[vdW-DF2] ZrPtS₄ (space group P2/m), +0.75% equibiaxial strain in (100): mean electron effective mass = 0.46 m_e
[PET-MAD-S 1.6 (machine-learned potential)] V₂CoNiSi₈ (space group R3m), biaxially strained by +2% in the (0001) plane, cell otherwise fixed: energy relative to the unstrained cell = 10.52 meV/atom, mean in-plane stress, positive in tension = 5.785 GPa
[PET-OMat-S (machine-learned potential)] CaGeP₂ (space group P3m1): elastic constant C44 = 2.12 GPa, Poisson's ratio (Hill average) = 0.422
[LDA (VWN)] wurtzite CdSe, -1.2% equibiaxial strain in (0001) (remark: doubtful: the gap is so narrow that the bands may be inverted): hole mass (harmonic mean over directions) = 0.092 m_e; vs measured: unstrained CdSe (P63mc): hole mass 0.6 m_e
[PBEsol] SrAlSn (space group P6₃/mmc): volume = 28 Å³/atom
[PBEsol] PtCu₃Al₄ (space group P4/mmm), +1.5% equibiaxial strain in (001): volume = 14 Å³/atom
[PBE] ZrTi₃O₈ (space group Immm), +2% equibiaxial strain in (001) (remark: doubtful): mean electron effective mass = 1.02 m_e
[GW (G0W0 from PBE)] cubic perovskite CsCaF3 (space group Pm-3m): calculated band gap = 10.5 eV
[LDA] ScSnSbSe₄, two-dimensional crystal: mean in-plane Young's modulus of the sheet = 95.30 N/m
[PBE] PtNiCu₂ (space group C2/m) (remark: without LO-TO splitting): highest zone-center phonon frequency = 245 cm-1
[r²SCAN] Nb₄CN₃ (space group C2/m), C2/m-type ordering: calculated band gap = 0.0 eV
[HSE06] ScSbO₄ (space group I4₁/amd), keeping the ScPO₄ lattice: calculated smallest direct gap = 4.322 eV
[MACE-MPA-0+D3(BJ) (machine-learned potential)] InAlO₃ (space group C2/m) (remark: without LO-TO splitting): highest zone-center phonon frequency = 761 cm-1
[r²SCAN] A15 Ti₃Ir (remark: without LO-TO splitting): highest zone-center phonon frequency = 323 cm-1
[revTPSS] Ru₂SnSi (space group P6̄m2), keeping the Fe₂SnSi lattice: density of states within about 0.4 eV of the Fermi level = 1.056 states/eV per atom
[RPBE] W₃AlC₂ (space group P6₃/mmc): density of states within about 0.4 eV of the Fermi level = 0.655 states/eV per atom
[HSE06] 1T-HfSe₂ (space group P3̄m1): calculated smallest direct gap = 2.164 eV; vs measured: smallest direct gap 2.02 eV (1T, reflectivity)
[PBE0@PBE] Na2BaMgPNO8 (space group P3), +3.6% uniaxial strain along [11-20]: calculated band gap = 7.0 eV
[PET-MAD-S 1.6 (machine-learned potential)] SiO₂ (space group I4₁/amd): elastic constant C44 = 173.4 GPa
[LDA] K₅Sr₂As₃ (space group I4/mmm): volume = 33 Å³/atom
[GW (G0W0 from PBE)] InAlN₂ (space group P3m1), +1% uniaxial deformation along [0001]: calculated band gap = 1.8 eV; vs measured: Al0.5In0.5N (alloy, wurtzite, P63mc): optical gap 2.56 eV (film, sputtered on sapphire, degenerate n-type 10^20-10^21 cm-3, Burstein-Moss shifted)
[MACE-MPA-0 (machine-learned potential)] NbZrO₄ (space group P4̄m2): lowest optical phonon at the zone centre (negative if imaginary) = 39.23 cm⁻¹
[EAM (force field)] Ti3Ag (space group Pm-3m), +2% biaxial strain in the (001) plane: volume = 18 Å³/atom; vs measured: unstrained Ti3Ag (P4/mmm): volume 17.31 Å³/atom (diffraction)
[PET-OMat-S (machine-learned potential)] Ga₄PAs₃ (space group Amm2), +3% equibiaxial strain in (001): energy relative to the unstrained cell = 12.86 meV/atom, mean in-plane stress, positive in tension = 2.860 GPa
[PBE+U] cubic SrVO₃ (space group Pm3̄m), at 12 GPa (remark: doubtful): largest spin moment on one atom = 1.110 μB
[PBEsol] Cd₃SeTe₂ (space group Imm2), +0.75% equibiaxial strain in (001): hole mass (harmonic mean over directions) = 0.127 m_e, energy relative to the unstrained cell = 0.377 meV/atom, mean in-plane stress, positive in tension = 0.299 GPa
[HSE06] CrS₂, two-dimensional crystal (remark: doubtful: this k-mesh is coarse for a metal): work function = 7.0 eV
[HSE06] HfZrSn₂S₈, two-dimensional crystal: calculated band gap = 2.2 eV
[PBEsol] Si₅GeN₈ (space group Pm): volume = 11 Å³/atom
[HSE06@PBE] WMoTe₄, two-dimensional crystal: ionization energy = 4.9 eV
[RPBE] B1 ZnO (remark: doubtful): hole mass (harmonic mean over directions) = 0.799 m_e; vs measured: ZnO (wurtzite, P63mc): hole mass 0.59 m_e
[PBEsol] CdZnS2 (space group R3m): lattice constant a = 3.941 Å, lattice constant c = 19.56 Å, density = 4.581 g/cm³, mean distance to the nearest neighbour = 2.371 Å